Calculated properties

orthorhombic Al4P2AsSb (Amm2) (-1.5% biaxial strain in the (001) plane) was studied in DFT-PBEsol, where its volume equals 22.7 Å³/atom.
trigonal ordered PtS0.75Se1.25 (P3m1) (+3% biaxial strain in the (0001) plane) was studied in LDA (VWN), where its density of states within about 0.4 eV of the Fermi level equals 0.273 states/eV per atom.
AgZn2GaSe4 (I-42m) (+1.2% uniaxial strain along [110]) was studied in DFT-HSE06, where its volume equals 24.2 Å³/atom.
In the lab, HfO2 (monoclinic, P21/c) at ambient pressure shows a highest zone-centre phonon of 774 cm⁻¹ (highest Raman-active mode, Raman spectroscopy). tetragonal hafnia (at 5 GPa) was studied in DFT-PBEsol (remark: without LO-TO splitting), where its top optical phonon equals 686 cm-1.
tetragonal Ga3LiAs2Te2 (P-4m2) was studied in HISS, where its computed smallest direct gap equals 1.801 eV and its hole mass (harmonic mean over directions) equals 0.311 m_e.
BaSO4 (I41/amd) was studied in SG4, where its mean electron mass equals 0.53 m_e.
Within DFT-PBEsol, rhombohedral Mo4Ti3 (R3m) is found to have an energy of formation of -0.12 eV/atom.
Within DFT-HSE06, SrCaCu2 (Fm-3m) (remark: without LO-TO splitting) is found to have a top optical phonon of 166 cm-1.
Within DFT-r2SCAN, rhombohedral Zn4CdS3Se2 (R3m) is found to have a mean electron mass of 0.16 m_e.
Within DFT-PBEsol, tetragonal AuAg3Cs6I2 (I4mm) is found to have a longitudinal speed of sound in a polycrystal of 1.968 km/s, a transverse speed of sound in a polycrystal of 1.145 km/s and an elastic Debye temperature of 109.2 K.
Within DFT-r2SCAN, AlB2-type niobium diboride (P6/mmm) is found to have a volume of 9.2 Å³/atom.
Within DFT (LDA), ReTiMo2Te8 (Pmm2) (remark: doubtful: it includes the strain energy of another functional's geometry) is found to have an energy of formation of -0.23 eV/atom.
Within DFT-PBEsol, monoclinic ZrRb2Cl2Br4 (C2/m) is found to have a volume of 31.6 Å³/atom.
monoclinic BiY2SbS6 (Pm) was studied in DFT (LDA) (remark: doubtful: it includes the strain energy of another functional's geometry), where its energy of formation equals -1.29 eV/atom.
Ta5Fe (Cmmm) was studied in HISS, where its volume equals 16.7 Å³/atom.
orthorhombic InLa2Ge (Amm2) was studied in DFT-HSE06 (remark: doubtful: it includes the strain energy of another functional's geometry), where its energy of formation equals -0.79 eV/atom.
orthorhombic Ni4ZrHfB4 (Cmmm) was studied in DFT-r2SCAN, where its mean distance from Zr to its 16 nearest neighbours equals 2.673 Å.
Mg5Ga (R32) was studied in LDA (VWN), where its density of states within about 0.2 eV of the Fermi level equals 0.416 states/eV per atom.
Within DFT-PBEsol, monoclinic Pt2Zr2S2Te5Se (Cm) is found to have an energy of formation of -0.69 eV/atom.
monoclinic Ba4SbICl4 (Cm) (+0.5% uniaxial strain along [010]) was studied in DFT-PBEsol, where its energy relative to the unstrained cell equals 0.077 meV/atom and its uniaxial stress, positive in tension equals 0.133 GPa.
LiRuF6 (P312) was studied in DFT (LDA), where its energy of formation equals -2.26 eV/atom.
monoclinic In2CdBa2O6 (C2/m) was studied in BEEF-vdW, where its energy of formation equals -1.72 eV/atom.
triclinic AlMnAgTe3 (P1) was studied in DFT-r2SCAN, where its lattice constant a equals 4.376 Å, its lattice constant b equals 6.402 Å, its lattice constant c equals 7.686 Å, its density equals 5.109 g/cm³ and its mean distance to the nearest neighbour equals 2.659 Å.
trigonal WAlScO6 (P-31c) was studied in DFT-PBEsol, where its static permittivity equals 28.7.
Within SCAN+rVV10, tetragonal ordered RuGe0.5Sn0.5 (P4/mmm) is found to have an energy of formation of -0.15 eV/atom.
trigonal In3AgLa2 (P3m1) was studied in HISS+SOC, where its density of states within about 0.2 eV of the Fermi level equals 0.131 states/eV per atom.
Measurements on unstrained TiO2 (phase not stated) find a refractive index of 2.7 (in the visible). Measurements on unstrained TiO2 (rutile, P42/mnm) find an electronic permittivity of 7.37 (weighted mean over directions). TiO2(B) (C2/m) (+2.25% shear strain between [001] and [010]) was studied in DFT-r2SCAN, where its lowest optical phonon at the zone centre (negative if imaginary) equals 126.4 cm⁻¹, its mean electronic relative permittivity equals 5.535 and its long-wavelength refractive index (mean over directions) equals 2.353.
orthorhombic Co2ZrGe (Immm) was studied in DFT-HSE06, where its computed band gap equals 0.00 eV.
trigonal Sn2ZrS3Se3 (P3m1) was studied in rVV10, where its volume equals 25.1 Å³/atom.
orthorhombic ThMg2S4 (Cmmm) was studied in DFT-HSE06, where its computed smallest direct gap equals 3.239 eV.
monoclinic ZrHfSe2Te2 (C2/m) (-0.8% biaxial strain in the (100) plane) was studied in r2SCAN+D3(BJ), where its volume equals 28.2 Å³/atom.
Experimentally, unstrained Ni2SiO4 (Pnma) has an ordered moment of 2.08 μB (for Ni, 2 K, neutron powder diffraction). Within DFT-HSE06, gamma-nickel orthosilicate (+3% biaxial strain in the (111) plane, other dimensions held) is found to have a largest spin moment on one atom of 1.755 μB, an energy relative to the unstrained cell of 25.27 meV/atom and a mean in-plane stress, positive in tension of 13.58 GPa.